Simulation summary

According to PBE, infinite-layer SrFeO2 (space group P4/mmm) has a magnetic moment of 0.8 μB per atom.
According to LDA, Eu2HgBi (space group Fm-3m) has a magnetic moment of 3.7 μB per atom.
According to r2SCAN, MnVP2O8 (space group P21/m) has a magnetic moment of 0.5 μB per atom.
At the PBE level, Al2MnAg (space group P4/mmm) shows a magnetic moment of 0.5 μB per atom.
At the PBEsol level, RuCo3Ni (space group R3m) (using the FeCo3Ni cell parameters) shows a magnetic moment of 0.9 μB per atom.
According to PBEsol, FeCo2NiB2 (space group Cm) has a magnetic moment of 0.6 μB per atom.
At the PBE+U level, MgMnPtO4 (space group Imma) shows a magnetic moment of 0.0 μB per atom.
At the PBEsol level, MnCoSi (space group Pnma) shows a magnetic moment of 0.9 μB per atom.
According to PBE+U, Na2CrNiO4 (space group Imma) has a magnetic moment of 0.5 μB per atom.
According to r2SCAN, MgNd (space group P4/mmm) (-2% biaxial strain in the (001) plane) has a magnetic moment of 0.0 μB per atom.
According to r2SCAN, KMn2Nb3O10 (space group P4/mmm) has a magnetic moment of 0.6 μB per atom.
According to optB86b-vdW, CrTi4NbN6 (space group P-3m1) has a magnetic moment of 0.2 μB per atom.
At the LDA level, CrSBr (space group Pmmn) (+1.6% uniaxial strain along [001]) shows a magnetic moment of 1.0 μB per atom. Experiment gives unstrained CrSBr (orthorhombic layered van der Waals, Pmmn) a saturation moment per atom of 0.9167 μB (single crystal, in a saturating field, magnetization).
According to LDA+U, CdNiCl4 (space group C2/m) (-1.2% uniaxial deformation along [010]) has a magnetic moment of 0.3 μB per atom.
According to PBE+U, Cs2In2Fe2O7 (space group P-31m) has a magnetic moment of 0.0 μB per atom.
According to PBE, SrCaFe2O6 (space group P4/mmm) (+3% biaxial strain in the (100) plane) has a magnetic moment of 0.7 μB per atom.
At the PBE level, SmPtGa3 (space group I-4m2) shows a magnetic moment of 1.2 μB per atom.
At the rVV10+U level, Mn2OSe (space group P-4m2) (+1% isotropic strain within the (001) plane) shows a magnetic moment of 0.0 μB per atom.
At the PBEsol level, Mn4GaAlB4 (space group Cmmm) (+2% isotropic strain within the (010) plane) shows a magnetic moment of 0.1 μB per atom.
According to PBE, MnFeCo3Pd3 (space group P4mm) (+1.6% isotropic strain within the (001) plane) has a magnetic moment of 1.6 μB per atom.
At the PBE level, body-centered cubic Ni shows a magnetic moment of 0.5 μB per atom. As measured, Ni (bcc, Im-3m) has a saturation moment per atom of 0.52 μB (film under 3.5 nm thick on GaAs(001)).
At the PBE level, Ti3VO8 (space group P-4m2) (-1.5% uniaxial deformation along [001]) shows a magnetic moment of 0.1 μB per atom.
According to PBE, TaMn2 Laves phase (-3% isotropic strain within the (10-10) plane) (remark: doubtful) has a magnetic moment of 0.0 μB per atom.
At the PBEsol level, Ni3SO6 (space group R3) (remark: not the ground state) shows a magnetic moment of 0.6 μB per atom.
According to PBEsol, Pt2MnGa (space group Fm-3m) has a magnetic moment of 1.0 μB per atom.
According to LDA, NaErS2 (space group R-3m) has a magnetic moment of 0.7 μB per atom.
At the revPBE level, cubic perovskite SrCoO3 (space group Pm-3m) (+1% biaxial strain in the (001) plane) shows a magnetic moment of 0.5 μB per atom. Experiment gives SrCoO3 (Pm-3m) a net moment of 0.5 μB/atom (on a bulk sample).
According to rSCAN, Fe5Co4Ni (space group R-3m) (+2.25% isotropic strain within the (0001) plane) has a magnetic moment of 2.3 μB per atom. When unstrained Fe5Co4Ni (alloy, Im-3m) is measured, the saturation moment per atom is 2.126 μB (300 K, VSM saturation at room temperature).
According to PBE, Fe4Co3Ni (space group Cmmm) (+0.75% uniaxial deformation along [010]) has a magnetic moment of 2.1 μB per atom.
According to r2SCAN, Li3CuV4O12 (space group C2) has a magnetic moment of 0.0 μB per atom.
According to LDA, CuAlCr4S8 (space group F-43m) has a magnetic moment of 0.8 μB per atom.
According to PBE+U, GdCo12C6 (space group R-3m) has a magnetic moment of 0.2 μB per atom.